crystal	space group	case	functional	result	experimental value
Er2Mn5Fe6Co6	R-3m	-	PBE	lattice constant a 8.355 Å; lattice constant c 12.09 Å	-
ordered Ga0.75Al0.25N	Pm, No. 6	biaxially strained by -1% in the (001) plane	PBEsol	lattice constant a 5.090 Å; lattice constant b 3.133 Å; lattice constant c 5.511 Å; density 5.520 g/cm³; mean distance to the nearest neighbour 1.911 Å; shortest distance from Ga to its first shell of neighbours 1.927 Å	-
HfZr3O8	P4/mmm	at 2.5 GPa	PBEsol	lattice constant a 3.563 Å; lattice constant c 10.08 Å; density 7.527 g/cm³; mean distance to the nearest neighbour 2.180 Å; shortest distance from O to its first shell of neighbours 2.174 Å; longest distance from O to its first shell of neighbours 2.186 Å	-
Sr2CaSn3O9	P4/mmm	at 4.5 GPa	r2SCAN	lattice constant a 4.019 Å; lattice constant c 12.05 Å; density 6.103 g/cm³; mean distance to the nearest neighbour 2.171 Å; mean distance from the Sn site to its 6 nearest neighbours 2.009 Å	-
AuCuGa2O4	P-6m2	at 9 GPa	PBEsol	lattice constant a 2.926 Å; lattice constant c 11.78 Å; density 8.823 g/cm³; mean distance to the nearest neighbour 1.922 Å	-
rock-salt barium monosulfide	Fm-3m, No. 225	-	PBEsol	lattice constant a 6.362 Å; density 4.369 g/cm³; mean distance to the nearest neighbour 3.181 Å; shortest distance from S to its first shell of neighbours 3.181 Å; longest distance from S to its first shell of neighbours 3.181 Å	a = 6.363 Å (cubic), density = 4.3 g/cm³ (cubic, 293 K)
Li2AgGe	R-3m	at 3 GPa	PBE	lattice constant a 4.405 Å; lattice constant c 42.33 Å; density 5.446 g/cm³; mean distance to the nearest neighbour 2.602 Å; shortest distance from Li to its first shell of neighbours 2.595 Å; longest distance from Li to its first shell of neighbours 3.218 Å	Li2AgGe (R-3m) at ambient pressure: a = 4.442, c = 42.71 Å (150 K, diffraction)
SnC2O6	C2	-	PBEsol	lattice constant a 8.639 Å; lattice constant b 4.081 Å; lattice constant c 5.048 Å; density 4.456 g/cm³; mean distance to the nearest neighbour 1.446 Å; β of the conventional cell 91.22 °	-
WMoS4	R3m	-1.5% uniaxial strain along [1-100]	PBE+D3(BJ)	lattice constant a 3.122 Å; lattice constant c 36.17 Å; density 6.596 g/cm³; mean distance to the nearest neighbour 2.391 Å; shortest distance from W to its first shell of neighbours 2.395 Å; longest distance from W to its first shell of neighbours 2.408 Å	-
CuAg7O4	R-3m, No. 166	-	r2SCAN	lattice constant a 6.978 Å; lattice constant c 14.62 Å; density 7.132 g/cm³; mean distance to the nearest neighbour 2.005 Å	-
Cd2ZnN2	I4/mmm, No. 139	-	PBEsol	lattice constant a 3.377 Å; lattice constant c 12.69 Å; density 7.303 g/cm³; mean distance to the nearest neighbour 2.064 Å	-
Al4PAs2Sb	Pm, No. 6	biaxially strained by -0.75% in the (010) plane	PBEsol	lattice constant a 6.606 Å; lattice constant b 4.074 Å; lattice constant c 6.976 Å; density 3.631 g/cm³; mean distance to the nearest neighbour 2.434 Å; shortest distance from P to its first shell of neighbours 2.350 Å	-
KFeVO4	Cmcm, No. 63	-	PBE+U	lattice constant a 5.831 Å; lattice constant b 9.316 Å; lattice constant c 7.423 Å	-
Li4CrVO6	C2/c, No. 15	-	PBE+U	lattice constant a 5.062 Å; lattice constant b 8.737 Å; lattice constant c 9.720 Å; β of the conventional cell 99.60 °	-
Sn4Si4C5Ge3	P3m1, No. 156	-	rev-vdW-DF2	lattice constant a 3.447 Å; lattice constant c 26.91 Å; density 5.189 g/cm³; mean distance to the nearest neighbour 2.104 Å; shortest distance from Sn to its first shell of neighbours 2.143 Å; longest distance from Sn to its first shell of neighbours 2.426 Å	-
ordered Mg0.5Zn0.5Te	P-4m2, No. 115	-	PBEsol	lattice constant a 4.401 Å; lattice constant c 6.323 Å; density 4.677 g/cm³; mean distance to the nearest neighbour 2.680 Å; shortest distance from Zn to its first shell of neighbours 2.650 Å; longest distance from Zn to its first shell of neighbours 2.650 Å	-
IrCo2	P3m1, No. 156	biaxially strained by -3% in the (0001) plane	PBE	lattice constant a 2.564 Å; lattice constant c 12.52 Å; density 14.45 g/cm³; mean distance to the nearest neighbour 2.513 Å; shortest distance from Co to its first shell of neighbours 2.456 Å; longest distance from Co to its first shell of neighbours 2.626 Å	-
Fe5CoB6	Amm2, No. 38	biaxially strained by +1.2% in the (100) plane	PBE	lattice constant a 8.800 Å; lattice constant b 2.921 Å; lattice constant c 7.523 Å; density 6.922 g/cm³; mean distance to the nearest neighbour 1.967 Å; shortest distance from Fe to its first shell of neighbours 2.121 Å	-
HfZrTi2Nb2N6	P3m1, No. 156	biaxially strained by -1.2% in the (0001) plane	PBEsol	lattice constant a 3.053 Å; lattice constant c 30.69 Å; density 8.520 g/cm³; mean distance to the nearest neighbour 2.157 Å; shortest distance from Ti to its first shell of neighbours 2.098 Å; longest distance from Ti to its first shell of neighbours 2.158 Å	-
Al4SbPS3	P-6m2, No. 187	under an applied pressure of 2 GPa	PBE	lattice constant a 7.616 Å; lattice constant c 3.678 Å; density 3.208 g/cm³; mean distance to the nearest neighbour 2.437 Å; shortest distance from P to its first shell of neighbours 2.338 Å; longest distance from P to its first shell of neighbours 2.338 Å	-
MgRuSn4	I4/mcm, No. 140	biaxially strained by +1.2% in the (001) plane	PBE	lattice constant a 6.933 Å; lattice constant c 11.32 Å; density 7.329 g/cm³; mean distance to the nearest neighbour 2.876 Å; shortest distance from Ru to its first shell of neighbours 2.829 Å; longest distance from Ru to its first shell of neighbours 2.900 Å	unstrained MgRuSn4 (I4/mcm): a = 6.747, c = 11.181 Å (diffraction)
Hf2Mo3C5	R-3m, No. 166	biaxially strained by +2% in the (0001) plane	PBEsol	lattice constant a 3.181 Å; lattice constant c 37.75 Å; density 10.62 g/cm³; mean distance to the nearest neighbour 2.207 Å; shortest distance from C to its first shell of neighbours 2.160 Å; longest distance from C to its first shell of neighbours 2.281 Å	-
LaMnZn2	P4/mmm, No. 123	AFM stacking of FM (100) layers	PBEsol	lattice constant a 3.194 Å; lattice constant c 7.203 Å; density 7.335 g/cm³; mean distance to the nearest neighbour 2.758 Å	-
Ba3MgNb2O9	P-3m1	-2.4% uniaxial strain along [0001]	r2SCAN	lattice constant a 5.813 Å; lattice constant c 6.925 Å; density 6.278 g/cm³; mean distance to the nearest neighbour 2.152 Å; shortest distance from Nb to its first shell of neighbours 1.921 Å; longest distance from Nb to its first shell of neighbours 2.090 Å	unstrained Ba3MgNb2O9 (hexagonal perovskite, P-3m1): a = 5.776, c = 7.089 Å (ceramic, 298 K); unstrained Ba3MgNb2O9 (perovskite, P-3m1): density = 6.211 g/cm³ (theoretical density from lattice constants)
NaAg2SbS4	I-42m, No. 121	-	PBE	lattice constant a 6.231 Å; lattice constant c 10.72 Å; density 3.901 g/cm³; mean distance to the nearest neighbour 2.489 Å; shortest distance from Ag to its first shell of neighbours 2.566 Å; longest distance from Ag to its first shell of neighbours 2.566 Å	-
ordered Mg0.75Zn0.25O	R-3m, No. 166	-	PBEsol	lattice constant a 2.992 Å; lattice constant c 29.23 Å; density 4.447 g/cm³; mean distance to the nearest neighbour 2.107 Å; shortest distance from Zn to another atom 2.134 Å	-
ordered Ge0.5Si0.5O2	Cmmm, No. 65	-	PBE	lattice constant a 6.144 Å; lattice constant b 6.207 Å; lattice constant c 2.809 Å; density 5.106 g/cm³; mean distance to the nearest neighbour 1.829 Å; shortest distance from O to its first shell of neighbours 1.815 Å	-
BaZrNi8Sn2	Cmmm	-1.5% uniaxial strain along [100]	PBE	lattice constant a 5.033 Å; lattice constant b 9.000 Å; lattice constant c 8.360 Å; density 8.205 g/cm³; mean distance to the nearest neighbour 2.550 Å; shortest distance from Zr to its first shell of neighbours 2.770 Å	-
Pb3LaTa3O12	R3m, No. 160	+2% [0001] uniaxial strain	PBEsol	lattice constant a 5.630 Å; lattice constant c 27.56 Å; density 9.845 g/cm³; mean distance to the nearest neighbour 2.067 Å; shortest distance from Pb to its first shell of neighbours 2.436 Å; longest distance from Pb to its first shell of neighbours 3.054 Å	-
ZrSn3S8	-	2D sheet	r2SCAN	lattice constant a 3.670 Å; lattice constant b 12.79 Å; mean distance to the nearest neighbour 2.567 Å; height between the outermost atoms 2.978 Å	-
Fe3NiB2	Fmm2	-1% biaxial strain in the (001) plane	LDA	lattice constant a 4.051 Å; lattice constant b 6.860 Å; lattice constant c 7.110 Å; density 8.331 g/cm³; mean distance to the nearest neighbour 2.080 Å; shortest distance from Fe to its first shell of neighbours 2.084 Å	-
ordered GaTe0.5Se0.5	-	2D sheet	r2SCAN	lattice constant a 3.934 Å; mean distance to the nearest neighbour 2.504 Å; height between the outermost atoms 4.843 Å; shortest distance from Te to its first shell of neighbours 2.629 Å; longest distance from Te to its first shell of neighbours 2.629 Å	-